DFT results

crystal	symmetry	system	functional	remark	result	lab value
Mg2ZnO3	P-6m2, hexagonal	-	DFT-HSE06	-	calculated energy band gap 3.51 eV	-
Mg3La	Pm-3m	-	HSEsol	-	average volume per atom 27.7 Å³ per atom	Mg3La (Fm-3m): volume = 26.29 Å³/atom (diffraction)
InGa3Te3Se	P3m1, trigonal	(0001)-plane biaxial strain: -0.75%	rVV10	-	average volume per atom 31.2 Å³ per atom	-
Ni4CuAgAl2	Cmmm	-	DFT-PBEsol	-	aggregate compressional wave velocity VP 5.793 km s⁻¹; transverse elastic wave velocity in the polycrystal 2.908 km s⁻¹; θD from elastic constants 425.0 K	-
Be2PN3	Cmc2_1, orthorhombic	-	PET-OMAD-S (machine-learned potential)	-	incompressibility 220 GPa	-
HfTiO4	Pmc2_1, orthorhombic	-	revTPSS	-	calculated energy band gap 2.89 eV	HfTiO4 (orthorhombic, Pbcn): optical gap = 3.42 eV (film, annealed, indirect allowed transition, XPS Hf:Ti 0.38:0.62, optical absorption)
MnFeF6	R-3, rhombohedral	-	DFT-HSE06	not the ground state	magnetic moment per atom 1.12 μ_B/atom	-
ZnSiN2	I-42d, tetragonal	-	DFT (LDA)	-	heat of formation -1.15 eV per atom	-
Y4Se3SCl4	Fmm2, orthorhombic	[100], [001] shear strain component = +1.5%	rVV10	without LO-TO splitting	top zone-centre optical mode 271 cm-1	-
Cs2SnCl2I2	I4/mmm	-	PET-OMAD-S+D3(BJ) (machine-learned potential)	-	lowest zone-centre optic mode frequency (negative when imaginary) 25.90 cm-1	-
TiW	I4/mmm	-	rev-vdW-DF2	-	electronic DOS in a window of about ±0.2 eV centered on the Fermi energy 1.438 states/eV per atom	-
TaRh	Pmma, orthorhombic	in the MoRh lattice	PET-OMAD-S (machine-learned potential)	without LO-TO splitting	top zone-centre optical mode 261 cm-1	-
FeRhNi4	Amm2, orthorhombic	-	DFT (LDA)	-	magnetic moment per atom 1.00 μ_B/atom	-
Cd4SSe2Te	P-4m2, tetragonal	-	Stillinger-Weber (force field)	-	average volume per atom 28.4 Å³ per atom	-
TlSbTeO6	P312, trigonal	(0001)-plane biaxial strain: +1%	DFT-PBEsol	-	average volume per atom 16.8 Å³ per atom	-
Ag5Al	P4/mmm, tetragonal	ε_[100] = +0.75%, uniaxial	DFT-PBEsol	-	calculated energy band gap 0.00 eV	-
TiNbAl	Imm2, orthorhombic	-	PBEsol+DMFT	-	maximum long-time d-shell magnetic moment in the paramagnetic phase 0.148 μ_B; maximum instantaneous local moment of a d shell 1.764 μ_B; ratio of the quasiparticle effective mass to the band mass 1.146	-
ZnHg3Te4	R3m, rhombohedral	-	DFT (LDA)	-	average volume per atom 32.3 Å³ per atom	-
Sr2CaPbS4	P2/m, monoclinic	-	DFT-r2SCAN	-	harmonic mean of the directional hole effective masses 0.636 m_0	-
LaPtGa3	Fmm2, orthorhombic	-	DFT-HSE06	-	average volume per atom 20.2 Å³ per atom	-
NbTa2	Fd-3m, cubic	-	DFT-HSE06	without LO-TO splitting	top zone-centre optical mode 269 cm-1	-
Sc2InGaN4	Amm2, orthorhombic	ε_[100] = -1.2%, uniaxial	DFT-r2SCAN	-	average volume per atom 14.0 Å³ per atom	-
Pb4Sn2SeSTe4	Cm, monoclinic	-	SG4	-	heat of formation -0.37 eV per atom	-
Ba2Ga3Al	Cm	-	DFT-PBEsol	-	calculated density 5.362 g/cm^3; mean nearest-neighbour (NN) spacing 2.853 Å; unit cell dimension a 11.36 Å; cell length b 4.408 Å; unit-cell edge length c 7.858 Å; conventional unit cell angle β 126.4 °	-
Y3ScAl4Ge4	Cm, monoclinic	-	DFT-r2SCAN	-	calculated density 4.985 g/cm^3; mean nearest-neighbour (NN) spacing 2.743 Å; unit cell dimension a 8.006 Å; cell length b 11.40 Å; unit-cell edge length c 5.555 Å; conventional unit cell angle β 111.1 °	-
MgYZn4	Immm	-	MACE-MPA-0 (machine-learned potential)	-	incompressibility 58 GPa	-
SeOF2	P21/m	at 4 GPa	r2SCAN+D3(BJ)	without LO-TO splitting	top zone-centre optical mode 1031 cm-1	-
Hg4ZnS5	I-4m2, tetragonal	ε_[100] = +1%, uniaxial	optPBE-vdW	without LO-TO splitting	top zone-centre optical mode 260 cm-1	-
Zn5S4Te	R3m, rhombohedral	-	DFT-r2SCAN	-	average volume per atom 21.3 Å³ per atom	-
wurtzite MgSe	P6_3mc, hexagonal	(10-10)-plane biaxial strain: -1.2%	G0W0+BSE	-	BSE refractive index at 589 nm 2.240	unstrained MgSe (phase not stated): refractive index = 2.48 (at 589 nm)
NaCuC2	P4/mmm	+2% biaxial strain in the (110) plane	r2SCAN+D4	doubtful	ε∞ (isotropic average) 4.400; direction-averaged n(0) 2.098	-
Sr2AgZn	P4/mmm, tetragonal	-	MACE-MPA-0 (machine-learned potential)	-	C44 16.70 GPa; Hill-averaged Poisson ratio 0.235; aggregate compressional wave velocity VP 3.136 km s⁻¹; transverse elastic wave velocity in the polycrystal 1.846 km s⁻¹; θD from elastic constants 194.7 K	-